HfNbW2C3 (R3m); DFT (PBE); density of electronic states g(E) within roughly 0.4 eV on either side of the Fermi level: 0.286 states/eV per atom
IrCo2Pt3 (P-3m1); DFT (PBEsol); lattice parameter a: 2.695 angstrom; lattice constant c: 12.94 angstrom
CoIrCl6, indium dopant on an iridium site in a sheet, 1 of 4 replaced; WC; electron affinity χ: 5.46 eV
zircon-type hafnium(IV) silicate; SevenNet-0 (machine-learned potential); mean atomic volume: 11.0 Å^3/atom [observed: volume 10.73 Å³/atom (diffraction)]